Within HSE06@PBE, trigonal CdZn<sub>2</sub>SSe<sub>2</sub> [No. 156] (at 1 gigapascals) is found to have a theoretical lowest direct bandgap of 2.280 eV. Within HSE06@PBE, trigonal CdZn<sub>2</sub>Se<sub>3</sub> [No. 156] is found to have a theoretical lowest direct bandgap of 1.737 eV. Within vdW-DF-cx, rhombohedral Li<sub>2</sub>TaNbO<sub>6</sub> [No. 146] (-2.25% (11-20) biaxial strain) is found to have a theoretical lowest direct bandgap of 3.505 eV. tetragonal YTlTe<sub>2</sub> [No. 140] (keeping the ScTlTe<sub>2</sub> lattice) was studied in DFT (PBEsol), where its theoretical lowest direct bandgap equals 0.646 eV. Within HSE06 hybrid DFT, tetragonal BaPbTi<sub>2</sub>O<sub>6</sub> [No. 107] (remark: doubtful: the k-points may have missed a band edge, or a crossing of bands) is found to have a theoretical lowest direct bandgap of 3.710 eV. rhombohedral AlGaO<sub>3</sub> [No. 148] was studied in TPSS, where its theoretical lowest direct bandgap equals 3.995 eV. As measured, AlGaO3 (alloy, R-3c) has a band gap of 6.45 eV (film, XPS energy-loss onset). c-boron nitride ((001) in-plane biaxial strain of +2%, no out-of-plane cell relaxation) was studied in DFT-LDA, where its theoretical lowest direct bandgap equals 8.259 eV. Measurements on BN (hexagonal (layered), P63/mmc) find a smallest direct gap of 6.42 eV (film, 300 K, photocurrent excitation spectroscopy). Within PW91, Ge3Si3N8 [R-3m] (+1.5% biaxial strain in the (0001) plane) is found to have a theoretical lowest direct bandgap of 2.524 eV.